First-principles data

YWN3 (space group Cmcm, orthorhombic) by GGA-PBEsol => calculated energy band gap 1.08 eV
Ba2ZrSnO6 (space group Fm-3m), neutral Zr-on-Sn antisite, 40-atom cell by HSE06 hybrid DFT => calculated widest DOS gap near the Fermi level EF 5.490 eV, calculated occupied-unoccupied gap 5.490 eV [experiment: undoped BaZr0.5Sn0.5O3 (alloy, Pm-3m): band gap = 4.2 eV (UV-vis diffuse reflectance at room temperature)]
M'-type GdTaO4, substitutional C on the O site (C_O) (3-fold site), 12.5% C doping by r2SCAN meta-GGA => total spin magnetic moment of the cell 16 μ_B, largest single-site spin moment (m_max) 6.959 μ_B
zircon-type ScVO4, substitutional W on the vanadium site (W_V), 1 of 6 replaced by optB88-vdW => calculated widest DOS gap near the Fermi level EF 2.715 eV, calculated occupied-unoccupied gap 0.000 eV [experiment: undoped ScVO4 (I41/amd): optical gap = 3.49 eV (77 K, lowest band of the luminescence excitation spectrum)]
NbW3Mo2C3 (space group P3m1, trigonal), substitutional vanadium on the Nb site, 1 of 4 replaced by r2SCAN+rVV10 => DOS within ~0.4 eV of EF 0.427 states/eV per atom
Cs2TaBr6 (space group Fm-3m, cubic), (110) facet, 7.5 Å thin film by HSE06 hybrid DFT => calculated energy band gap 0.00 eV
Cs3H2F (space group Immm, orthorhombic), (001) facet, 13.0 Å thin film by BLYP => E_surf 0.20 J/m^2
V2MoOs (space group Fm-3m, cubic) by HSE06 hybrid DFT => calculated energy band gap 0.00 eV
SrY2Ni4Ga2 (space group C2/m, monoclinic), (001) facet, 7.8 Å thin film by r2SCAN meta-GGA => mean distance to the closest neighbouring atom 2.536 angstrom, extent of the slab's atomic coordinates along the surface normal 5.980 angstrom, separation of the closest pair of atoms 2.395 angstrom
Sr5Au4Ge (space group P4/mmm, tetragonal) by r2SCAN+SOC (remark: doubtful: it includes the strain energy of another functional's geometry) => formation enthalpy -0.72 eV/atom
TiVO3 (space group P2_1/m, monoclinic), (100) facet, 9.1 Å thin film by r2SCAN meta-GGA => net magnetization 0.54 μB per atom
SrLa2HfO6 (space group R3, rhombohedral) by B3LYP => calculated widest DOS gap near the Fermi level EF 6.144 eV, calculated occupied-unoccupied gap 6.144 eV
Ru2Co3Ni (space group P3m1, trigonal) by HSEsol (remark: doubtful: the cells may be in different spin or electronic states, so their differences needn't come from the stated change) => DOS within ~0.2 eV of EF 0.429 states/eV per atom, DOS spin polarization near EF -13.45 %
ScPd4CuGa2 (space group P4/mmm, tetragonal), neutral vacant Cu site (Vac_Cu), relative to the pure elements, supercell of 32 atoms by PET-OMAD-S (machine-learned potential) (remark: doubtful: it relaxed to a cell whose proportions differ from the given one's by over 8%) => E_form 0.67 eV
Al6As5Sb (space group Pmm2, orthorhombic) by r2SCAN meta-GGA => calculated widest DOS gap near the Fermi level EF 1.179 eV, calculated occupied-unoccupied gap 1.179 eV
HfNb2IrO8 (space group Cmmm, orthorhombic) by r2SCAN meta-GGA => a-axis length 6.787 angstrom, lattice parameter b 6.818 angstrom, lattice constant c 6.097 angstrom, crystal density 8.057 g/cc, mean distance to the closest neighbouring atom 2.017 angstrom, separation of the closest pair of atoms 1.992 angstrom
CaYS2 (space group P4/mmm, tetragonal) by GGA-PBEsol => elastic-constant Debye temperature TD 445.8 K
La4AgIn (space group P4/mmm, tetragonal), (110) facet, 5.5 Å thin film by HSE06 hybrid DFT => calculated energy band gap 0.00 eV
KTe (space group P63/mmc), (11-20) surface, 5.6 Å film by GGA-PBEsol => electron affinity 2.08 eV
Pb6Sn6S8Te3Se (space group Cm, monoclinic) by r2SCAN meta-GGA (remark: doubtful: it includes the strain energy of another functional's geometry) => ΔH_mix relative to Pb3Sn3S4Se2 (P3m1) and Pb3Sn3S4Te2 (P3m1) 3.645 meV atom⁻¹
LiLa2FeO6 (space group R-3, rhombohedral) by PBEsol+DMFT (remark: not the ground state) => largest persistent d-electron local moment in the paramagnet 2.840 μ_B, largest equal-time local magnetic moment of any d shell 3.107 μ_B
ordered In0.75Ga0.25As (space group P3m1, trigonal), substitutional Sn on the Ga site (Sn_Ga), 1 of 4 replaced by r2SCAN+rVV10 (remark: doubtful) => total spin magnetic moment of the cell 0.444 μ_B, largest single-site spin moment (m_max) 0.068 μ_B
Ba2F2BrI (space group P4mm, tetragonal) by HSE06 hybrid DFT => calculated widest DOS gap near the Fermi level EF 5.481 eV, calculated occupied-unoccupied gap 5.481 eV
SnTe3 (space group P4/nmm, tetragonal), (001) facet, 12.9 Å thin film by DFT-LDA => calculated energy band gap 0.00 eV
BaNb2O6 (space group Pbam), Ir substituting for Nb, 1 in 8 by HSE06 hybrid DFT => a-axis length 6.082 angstrom, lattice parameter b 10.49 angstrom, lattice constant c 3.877 angstrom, average distance from the impurity site to the 6 nearest atoms 1.956 angstrom, change in cell volume per atom -0.553 %
Ca2TiVO6 (space group C2/m, monoclinic), neutral vacant Ca site (Va_Ca), relative to the pure elements, supercell of 40 atoms by HSE06 hybrid DFT (remark: doubtful: it includes the strain energy of another functional's geometry) => E_form 6.28 eV
ScMoC2, slab model of the (11-20) surface, approximately 8 Å thick, indexed in the ordered unit cell, with Hf on the outermost Sc sites by TM => net magnetization 0.08 μB per atom
Pb2HfTiO6 (space group Cm, monoclinic), neutral vacant Pb site (Vac_Pb) (site 2 of 2), relative to the pure elements, supercell of 30 atoms by BLYP (remark: doubtful: it includes the strain energy of another functional's geometry) => E_form 4.06 eV
FrLiPo (space group P4/nmm, tetragonal), (100) facet, 15.4 Å thin film by HSE12s+SOC => calculated energy band gap 1.18 eV
SrLa5In6 (space group Immm, orthorhombic), (100) facet, 8.3 Å thin film by N12 (remark: doubtful: it includes the strain energy of another functional's geometry) => E_surf 0.85 J/m^2
LiGeBiTe3 (space group P3m1, trigonal), (11-20) facet, 6.4 Å thin film by HSE06 hybrid DFT => ionization potential 5.06 eV
Ag3Hg2In3Te4Se4 (space group P2, monoclinic) by GGA-PBEsol => V/N 30.4 Å³ per atom